Compound & Symmetry & Case & Method & Remark & Result & observed \\
\hline
rhombohedral I6 O18 Rb2 Zr1 & R3̄ & T = 300 K & r²SCAN & - & κph 1.1 W/mK; lattice thermal conductivity κ_pure of isotopically pure material 1.1 W/mK; lattice thermal conductivity κL for 100 nm grains 0.97 W/mK; thermal diffusivity due to phonons 0.56 mm²/s; isochoric heat capacity Cv 1.95 MJ/(m³ K); mode-heat-capacity-weighted average anharmonic linewidth as a percentage of frequency 3.4 & - \\
ScIn3S6 & R3 & - & r²SCAN & - & maximum polar-mode LO frequency ωLO 360 cm-1 & - \\
monoclinic Na₂SnO₃ (sodium stannate) & C2/c & - & HSE & - & ε∞ 3.10; optical index n 1.76; birefringence 0.131; sub-bandgap reflectance 0.076; electronic polarisability 7.09 Å³ per formula unit & - \\
rhombohedral CrSiTe₃ (chromium silicon telluride) & R3̄ & - & r2SCAN+rVV10 and PBEsol+U & - & ε∞ 15.2; ionic contribution to the dielectric constant 0.97; optical index n 3.90; birefringence 0.938; sub-bandgap reflectance 0.350; electronic polarisability 27.5 Å³ per formula unit & - \\
trigonal F2 Ni1 O6 S2 & P3̄ & - & r2SCAN+U+rVV10 & without LO-TO splitting & ω_max(Γ) 1241 cm-1 & - \\
orthorhombic Ta₂O₅ (tantalum pentoxide) & Pmma & - & r²SCAN & - & energy above hull (E_hull) 43 meV/atom; E_coh 7.35 eV per atom; density ρ 8.43 g/cm³; spin-orbit-corrected formation energy per atom -3.043 eV per atom & Ta2O5 (phase not stated): density 8.2 g/cm³ (printed as specific gravity); Ta2O5 (rhombic): cohesive energy 7.1745 eV per atom (0 K); Ta2O5 (β): formation enthalpy -489 kcal/mol (powder, 298.15 K, combustion bomb calorimetry) \\
orthorhombic zinc germanium nitride & - & positive charge carriers (holes) & r2SCAN with spin–orbit coupling & - & S (300 K, doping 1e+18 cm⁻³) 568 μV/K; S (300 K, doping 1e+19 cm⁻³) 373 μV/K; S (300 K, doping 1e+20 cm⁻³) 201 μV/K; S (300 K, doping 1e+21 cm⁻³) 87 μV/K & - \\
tetragonal Ga2 Hf1 & I4₁/amd & - & r²SCAN & - & Tc (μ* = 0.10) 0.25 K; Tc (μ* = 0.16) 0.00 K & - \\
BaCr(PO4)2 & P-3 & - & r2SCAN+U and HSE06 & - & maximum polar-mode LO frequency ωLO 1152 cm-1 & - \\
orthorhombic Mg1 O4 Zn3 & Pmn2₁ & - & r²SCAN & - & 1D u_rms(Mg) at 298 K 0.083 Å; 1D u_rms(Zn) at 298 K 0.086 Å; 1D u_rms(O) at 298 K 0.084 Å & - \\
rhombohedral H1 I1 Te1 Th1 & R3m & - & r2SCAN+rVV10 & - & 1D u_rms(Th) at 298 K 0.089 Å; 1D u_rms(H) at 298 K 0.158 Å; 1D u_rms(Te) at 298 K 0.101 Å; 1D u_rms(I) at 298 K 0.110 Å & - \\
CoVO4 & C2/m & - & r2SCAN+U & - & constant-volume specific heat (Cv, 298 K) 0.585 kJ/(kg K) & - \\
monoclinic lead selenate & - & - & r²SCAN & without LO-TO splitting & ω_max(Γ) 870 cm-1 & - \\
half-Heusler niobium iron antimonide & - & - & HSE06 with spin–orbit coupling & - & thermoelectric power of the undoped crystal at 900 K -268 μV/K & - \\
monoclinic Cu1 Ga1 S1 Se1 & Cc & - & r²SCAN & - & 1D u_rms(Cu) at 298 K 0.121 Å; 1D u_rms(Ga) at 298 K 0.093 Å; 1D u_rms(Se) at 298 K 0.090 Å; 1D u_rms(S) at 298 K 0.091 Å & - \\
tetragonal Al2 Mg1 Te4 & I4̄2m & - & r2SCAN and r2SCAN+rVV10 & signs depend on the cell's orientation & 63 component of the linear electro-optic tensor r 1.88 pm/V; 41 component of the linear electro-optic tensor r 1.66 pm/V & - \\
barite (barium sulfate) & - & CB electrons & r2SCAN with spin–orbit coupling & - & S (300 K, doping 1e+18 cm⁻³) -403 μV/K; S (300 K, doping 1e+19 cm⁻³) -212 μV/K; S (300 K, doping 1e+20 cm⁻³) -67 μV/K; S (300 K, doping 1e+21 cm⁻³) -49 μV/K & - \\
orthorhombic Ga1 K2 Na1 P2 & Ibam & CB electrons & HSE06 with spin–orbit coupling & - & S (300 K, doping 1e+18 cm⁻³) -515 μV/K; S (300 K, doping 1e+19 cm⁻³) -320 μV/K; S (300 K, doping 1e+20 cm⁻³) -147 μV/K; S (300 K, doping 1e+21 cm⁻³) -79 μV/K & - \\
monoclinic Ca1 F6 Mg2 & C2/m & positive charge carriers (holes) & HSE06 with spin–orbit coupling & The holes are so heavy that they may hop rather than move in bands, which the calculation assumes & S (600 K, doping 1e+18 cm⁻³) 901 μV/K; S (600 K, doping 1e+19 cm⁻³) 703 μV/K; S (600 K, doping 1e+20 cm⁻³) 505 μV/K; S (600 K, doping 1e+21 cm⁻³) 306 μV/K & - \\
cubic As3 In4 P1 & P4̄3m & - & r2SCAN+rVV10 & - & phonon contribution to the Helmholtz free energy (T = 50 K) 29 meV/atom; phonon contribution to the Helmholtz free energy (T = 100 K) 24 meV/atom; phonon contribution to the Helmholtz free energy (T = 200 K) 2 meV/atom; phonon contribution to the Helmholtz free energy (T = 298 K) -31 meV/atom; phonon contribution to the Helmholtz free energy (T = 600 K) -175 meV/atom; phonon contribution to the Helmholtz free energy (T = 1000 K) -426 meV/atom & - \\
orthorhombic Ag1 S2 Se1 Sr1 Y1 & Cmcm & CB electrons & HSE06 with spin–orbit coupling & - & maximum PF/τ at 300 K 4.6 ×10¹⁰ W/(m K² s); maximum PF/τ at 600 K 13 ×10¹⁰ W/(m K² s); maximum PF/τ at 900 K 25 ×10¹⁰ W/(m K² s) & - \\
hexagonal Hf5 Si3 & P6₃/mcm & - & PBEsol with spin–orbit coupling & - & unscreened plasma frequency 2.8 eV; ⟨v_F²⟩^(1/2) 0.38 ×10⁶ m/s; spin-summed density of states at the Fermi energy 0.39 per eV per atom; electron–phonon coupling constant λ 0.27; λtr 0.28; phonon energy at which the cumulative transport electron-phonon coupling reaches half its total 14 meV & - \\
LaYO2Se & P21/m & at 300 K & r²SCAN & - & κph 5.7 W/mK; lattice thermal conductivity κ_pure of isotopically pure material 5.8 W/mK; lattice thermal conductivity κL for 100 nm grains 4.1 W/mK; thermal diffusivity due to phonons 3.2 mm²/s; isochoric heat capacity Cv 1.77 MJ/(m³ K); mode-heat-capacity-weighted average anharmonic linewidth as a percentage of frequency 1.7 & - \\
Cs2SnI6 & Fm-3m & holes & r2SCAN with spin–orbit coupling & The undoped crystal's own electrons and holes change the coefficient by 10 μV/K or more up to 10¹⁸ per cm³ at 300 K, up to 10¹⁹ at 600 K and up to 10²⁰ at 900 K, and the second set's often at heavier doping and lower temperature too. Those values, of which some even have their sign reversed, hang on the gap, and on giving electrons and holes the same relaxation time. r2SCAN usually makes a gap too narrow. HSE06 gives these bands a gap of 0.64 eV & S (300 K, doping 1e+18 cm⁻³) 388 μV/K; S (300 K, doping 1e+19 cm⁻³) 338 μV/K; S (300 K, doping 1e+20 cm⁻³) 162 μV/K; S (300 K, doping 1e+21 cm⁻³) 66 μV/K & - \\
monoclinic NH₄NaMnP₂O₇·3H₂O & Cc & - & r2SCAN+U and HSE06 & - & C46 2.8 GPa & - \\
CsCuO2 & Cmcm & - & r²SCAN & - & εs 6.9 & - \\
RbYbO2 & R-3m & - & r2SCAN and HSE06 & - & εs 12.7 & - \\
β-stannous pyrophosphate & - & positive charge carriers (holes) & r2SCAN with spin–orbit coupling & The holes are so heavy that they may hop rather than move in bands, which the calculation assumes & S (900 K, doping 1e+18 cm⁻³) 762 μV/K; S (900 K, doping 1e+19 cm⁻³) 563 μV/K; S (900 K, doping 1e+20 cm⁻³) 365 μV/K; S (900 K, doping 1e+21 cm⁻³) 173 μV/K & - \\
K2Pb2O3 & I213 & - & r²SCAN & - & volume 21.6 Å³/atom & volume 21.31 Å³/atom (diffraction) \\
hexagonal B1 Ca3 N3 & P6₃/m & T = 300 K & r²SCAN & - & frequency below which phonons contribute 50% of κL in 100 nm grains 114 cm-1; frequency below which phonons contribute 90% of κL in 100 nm grains 260 cm-1 & - \\
tetragonal HfZrO₄ (HZO) & P4̄m2 & - & r²SCAN & - & ε∞ 4.90; ionic contribution to the dielectric constant 70.0; optical index n 2.21; birefringence 0.121; sub-bandgap reflectance 0.143; electronic polarisability 9.07 Å³ per formula unit & - \\
zinc silicate-V & - & - & r²SCAN & - & root mean square displacement (RMSD) of Zn along the crystallographic a axis at 298 K 0.075 Å; root mean square displacement (RMSD) of Zn along the crystallographic b axis at 298 K 0.073 Å; square root of the c-axis mean-square displacement (MSD) of Zn at 298 K 0.084 Å; root mean square displacement (RMSD) of Si along the crystallographic a axis at 298 K 0.058 Å; root mean square displacement (RMSD) of Si along the crystallographic b axis at 298 K 0.058 Å; square root of the c-axis mean-square displacement (MSD) of Si at 298 K 0.060 Å & - \\